DFT results

Q: What does MACE-MPA-0+D3(BJ) (machine-learned potential) give for AlPSSe3 (P1)?
A: The E_form is -0.4 eV per atom.

Q: What does rSCAN give for ordered Rb0.5K0.5O3 (C2/m)?
A: The density of states N(E) averaged over approximately E_F ± 0.2 eV is 1.559 states/eV per atom.

Q: What does DFT-PBEsol give for Pb3 Sn1 Te4 (C2/m) (-0.5% biaxial strain in the (001) plane)?
A: The average volume per atom is 33 A^3/atom.

In the lab, S2 Ta1 (Fmm2) shows a volume of 35.06 Å³/atom (diffraction).
Task: estimate the rev-vdW-DF2 result for S2 Ta1 (R-3m).
Answer: average volume per atom 20 A^3/atom

Q: What does DFT (r2SCAN) give for Ag1 Ga4 Ni1 (P4/mmm) (-2% uniaxial strain along [001])?
A: The density of states N(E) averaged over approximately E_F ± 0.2 eV is 0.325 states/eV per atom and the uniaxial stress σ (positive in tension) is -0.994 GPa.

Task: estimate the hybrid DFT (HSE06) result for ordered BiSbSe1.5Te1.5 (R3m).
Answer: calculated energy band gap 0.5 eV

Q: What does r²SCAN+D3(BJ) give for Sn4 Te10 V1 (P-3m1) (-3% uniaxial strain along [11-20]) (remark: doubtful: it relaxed to a cell whose proportions differ from the given one's by over 8%)?
A: The average volume per atom is 31 A^3/atom.

Task: estimate the PET-OMat-S (machine-learned potential) result for Ni2 Rh1 Sn1 (P4/mmm).
Answer: C44 89.84 GPa, ν_H 0.326, polycrystalline P-wave velocity 5.103 km s⁻¹, aggregate shear-wave velocity V_S 2.592 km s⁻¹ and Debye temperature Θ_D from the average sound velocity 359.9 K